Simulation summary

Bi2Hg3 [P-3m1]
functional: PBE
mass density: 11.12 g/cc
mean nearest-neighbor separation: 3.127 Å
a-axis lattice constant: 4.659 Å
cell length c: 8.101 Å
mean distance between the Hg site and its first-shell neighbors: 3.138 Å

cubic dimagnesium stannide
functional: PBEsol
mass density: 3.639 g/cc
mean nearest-neighbor separation: 2.916 Å
a-axis lattice constant: 6.735 Å
mean distance d_avg of the 8 nearest atoms from the Sn site: 2.916 Å
measured: density = 3.53 g/cm³ (298 K), a = 6.759 Å (diffraction)